YRhC [P4_2/mmc] by r2SCAN -> B0 145 GPa
LaBi2O4Cl [P4/mmm] by r2SCAN -> formation enthalpy -2.21 eV atom⁻¹
Ta2Nb2C5 [Cm], -2.4% biaxial strain in the (001) plane by PET-OMat-S (machine-learned potential) -> mean atomic volume 11.8 Å^3/atom
InAl2As3 [Imm2] by HSE06@PBE -> calculated Eg (direct) 1.793 eV
TaVZr2Se8 [P-1] by optB88-vdW (remark: doubtful: it includes the strain energy of another functional's geometry) -> formation enthalpy -1.11 eV atom⁻¹
NaSbTe2 [C2/c] by HSE06 -> formation enthalpy -0.51 eV atom⁻¹
HfSn2S4Se2 [Cm] by LDA -> hole eff. mass (directional harmonic avg.) 0.421 mₑ
Mo2Co [I4/mcm], -2.25% uniaxial strain along [110] by HSE06 -> calculated energy band gap 0.00 eV
RaSr2Hg6As6 [P-31m] by HSE06 -> calculated energy band gap 0.00 eV
silver gallium sulfide [R-3m], +2.25% shear strain between [11-20] and [1-100] by HSE06 -> calculated Eg (direct) 2.270 eV, hole eff. mass (directional harmonic avg.) 0.556 mₑ, E_strained − E_unstrained 1.062 meV per atom, shearing stress 0.735 GPa; vs measured: unstrained AgGaS2 (I-42d): band gap = 2.73 eV
C4H9N7 [P2_1/m], at 2 GPa by r²SCAN+D3(BJ) -> a-axis length 6.765 Å, b-axis length 6.246 Å, length of lattice vector c 7.568 Å, density 1.619 g/cm³, avg. NN distance rNN 1.131 Å, shortest bond length from H to its first coordination sphere 1.016 Å; vs measured: C4H9N7 (P21/m): a = 7.004, b = 7.018, c = 7.719 Å (single crystal, 273.15 K, single-crystal X-ray diffraction, on the paper's own axes)
tristrontium tungstate [C2/m], +2% biaxial strain in the (010) plane by MS2 -> calculated Eg (direct) 3.354 eV
BaCaCu8P4 [C2/m], +1.5% biaxial strain in the (100) plane by PBEsol -> DOS near EF (about ±0.4 eV) 0.348 states/eV per atom, E_strained − E_unstrained 3.182 meV per atom, mean biaxial stress (tension positive) 2.269 GPa
Sc3Cd2In [P4/mmm] by BEEF-vdW -> calculated energy band gap 0.00 eV
La2CrAlO6 [P4/mmm] by HISS (remark: not the ground state) -> calculated energy band gap 4.44 eV
Hf2NbSi2Ge [Cmmm] by PBEsol -> formation enthalpy -0.47 eV atom⁻¹
Ti6IrBi [Pm-3], at 1.5 GPa by HISS -> calculated energy band gap 0.00 eV
Y2C [R-3m] by HISS -> B0 73 GPa
NaZnP [P-6m2] by PBEsol (remark: doubtful) -> average ε∞ 9.121, mean long-wavelength refractive index 3.020
MgZn2HgSTe3 [Pm] by r2SCAN -> a-axis length 7.493 Å, b-axis length 4.354 Å, length of lattice vector c 7.502 Å, density 5.523 g/cm³, avg. NN distance rNN 2.537 Å, conventional unit cell angle β 108.8 degrees
Ni4BSi [P4/mmm] by HSE06 -> B0 213 GPa
Na2Li2TiS2O2 [C2/m] by r2SCAN -> conduction-band effective mass 2.26 mₑ
CoB2PbO6 [R-3] by PBEsol (remark: doubtful: the run may have ended in a false, metastable or unconverged electronic or spin state) -> magnetization M 0.31 μB per atom
YCdAsO [P4/nmm], on the lattice of YZnAsO by LDA (remark: doubtful) -> conduction-band effective mass 0.18 mₑ
MoCoGaC [P63mc] by PBEsol -> shear modulus (VRH average) 97.32 GPa, polycrystalline Young's modulus (Hill) 252.7 GPa, ΔE relative to P-3m1 -11.61 meV per atom, Poisson's ratio (Voigt–Reuss–Hill average) 0.298, isotropic aggregate VP 6.329 km/s, isotropic aggregate VS 3.394 km/s
CuZn2Ge [P6_3/mmc] by MACE-MPA-0 (machine-learned potential) -> elastic stiffness coefficient c44 8.92 GPa, Poisson's ratio (Voigt–Reuss–Hill average) 0.447
MgZn3S3Te [P3m1], +2.25% shear strain between [0001] and [1-100] by PBEsol0 -> calculated Eg (direct) 1.907 eV
Cr3FeCo4 [I4/mmm], +1.5% biaxial strain in the (001) plane by MEAM (force field) (remark: doubtful: it relaxed to a cell whose proportions differ from the given one's by over 8%) -> E_strained − E_unstrained 1.074 meV per atom, mean biaxial stress (tension positive) 0.821 GPa
CsK4LiBi2 [P3m1] by optPBE-vdW (remark: doubtful: it includes the strain energy of another functional's geometry) -> formation enthalpy -0.39 eV atom⁻¹
manganese aluminum [Pm-3m], +1% biaxial strain in the (110) plane by r²SCAN+SOC -> magnetization M 1.62 μB per atom
La3CuN3 [P4/mmm] by PBEsol -> elastic stiffness coefficient c33 289.6 GPa, elastic stiffness coefficient c44 46.98 GPa, Poisson's ratio (Voigt–Reuss–Hill average) 0.280, isotropic aggregate VP 5.406 km/s, isotropic aggregate VS 2.988 km/s, elastic-constant Debye temperature TD 383.7 K
manganese monogermanide [P2_13] by HSE06 -> magnetization M 1.36 μB per atom; vs measured: saturation moment per atom = 1 μB (cubic B20 (FeSi type), ceramic, high-field magnetisation)